First-principles data

Task: estimate the SCAN result for Cd₅BeS₃Se₃ (P3m1) (remark: doubtful: it includes the strain energy of another functional's geometry).
Answer: energy of formation -0.73 eV per atom

Task: estimate the r²SCAN result for YFeCd₅ (P4/mmm) (+1.6% biaxial strain in the (110) plane, other dimensions held) (remark: not the ground state).
Answer: net moment 0.00 μB per atom

Q: What does HSE06 give for Zr₂Hf₂PtSe₁₀ (P3m1) (+1.5% uniaxial strain along [11-20])?
A: The calculated smallest direct gap is 1.368 eV.

Q: What does r²SCAN give for Mn₄Al₄Si₃Ge (I4mm) (spins ferromagnetic)?
A: The density of states within about 0.4 eV of the Fermi level is 0.320 states/eV per atom, the spin polarisation near the Fermi level is 24.19 % and the largest spin moment on one atom is 2.340 μB.

Q: What does r²SCAN give for Cd₂Hg₃S₂Te₃ (Imm2) (at 1.5 GPa)?
A: The density of states within about 0.2 eV of the Fermi level is 0.340 states/eV per atom.

Q: What does PBEsol give for scandium oxyiodide (Pmmn)?
A: The hole mass (harmonic mean over directions) is 0.899 m_e.

Q: What does r2SCAN+rVV10 give for W₂Pb₂S₅Se₃ (P3m1) (at 0.5 GPa)?
A: The calculated band gap is 0.00 eV.

Q: What does PBEsol give for FeNi₄Zn₃ (P4/mmm) (+1% biaxial strain in the (001) plane)?
A: The density of states within about 0.2 eV of the Fermi level is 0.530 states/eV per atom, the spin polarisation near the Fermi level is -32.29 %, the largest spin moment on one atom is 2.619 μB, the magnetocrystalline anisotropy (positive for an easy axis) is 0.011 meV/atom, the magnetocrystalline anisotropy per volume (positive for an easy axis) is 0.158 MJ/m³ and the orbital moment of the most magnetic element is 0.062 μB.

Q: What does AM05 give for RuAl2 (I4/mmm) (+1.5% biaxial strain in the (100) plane)?
A: The energy relative to the unstrained cell is 6.160 meV/atom and the mean in-plane stress, positive in tension is 4.751 GPa.

Q: What does HSE06 give for BaSr₂CaSn₂Ti₂O₁₂ (R3m)?
A: The calculated band gap is 4.12 eV.

Task: estimate the CAM-B3LYP result for Mg2CdS2Te (Cmc21) (on the lattice of Mg2ZnS2Te).
Answer: calculated band gap 6.09 eV

Q: What does PET-OMat-S (machine-learned potential) give for Sc₃CoAg₂ (P4/mmm) (+0.75% biaxial strain in the (001) plane)?
A: The energy relative to the unstrained cell is 0.520 meV/atom and the mean in-plane stress, positive in tension is 0.604 GPa.

Task: estimate the HSE06 result for antiperovskite Sr₃SnO (Pm3̄m) (+1.5% shear strain between [110] and [001]).
Answer: calculated band gap 0.22 eV

Q: What does MACE-MPA-0 (machine-learned potential) give for Pb3ZnSnS5 (R3m)?
A: The energy of formation is -0.47 eV per atom.

Task: estimate the r²SCAN result for NbWMoSe6 (Cm).
Answer: density of states within about 0.2 eV of the Fermi level 0.392 states/eV per atom

Task: estimate the PBEsol result for Ti₂PtSiGe (Immm).
Answer: energy of formation -0.85 eV per atom

Task: estimate the PBEsol result for VNi (Amm2) (remark: without LO-TO splitting).
Answer: top optical phonon 287 cm⁻¹

Q: What does HSE06+D3 give for GaSCl (R3m)?
A: The calculated smallest direct gap is 3.930 eV, the shear modulus (Hill average) is 13.60 GPa, the Young's modulus (Hill average) is 34.27 GPa, the elastic constant C11 is 92.73 GPa, the elastic constant C12 is 25.67 GPa and the elastic constant C13 is 3.97 GPa.

Q: What does PBEsol give for Ba₄Ga₆O₁₂S (I4̄3m) (on the lattice of Sr4Ga6O12S)?
A: The calculated band gap is 2.43 eV.

Task: estimate the HSE06 result for PdNiAuIn (Pmmm) (remark: doubtful).
Answer: mean Fermi velocity 7.075 10⁵ m/s

Q: What does r2SCAN+D3(BJ)-ATM give for C16H10ZnN4S4 (C2) (+2% biaxial strain in the (010) plane, other dimensions held) (remark: doubtful)?
A: The mean electron mass is 2.70 electron masses.

Q: What does r²SCAN give for BaRuO3 (P63mc) (+1.5% biaxial strain in the (10-10) plane)?
A: The volume is 14.9 Å³ per atom.
Measurements on unstrained BaRuO3 (R-3m) find a volume of 13.78 Å³/atom (diffraction).

Task: estimate the r2SCAN+D3(BJ) result for MgSc2S4 (R-3m).
Answer: mean electron mass 1.50 electron masses

Task: estimate the r²SCAN result for Sc₃Y₂Ga₂N₇ (R3m) (+2.4% biaxial strain in the (0001) plane).
Answer: volume 12.2 Å³ per atom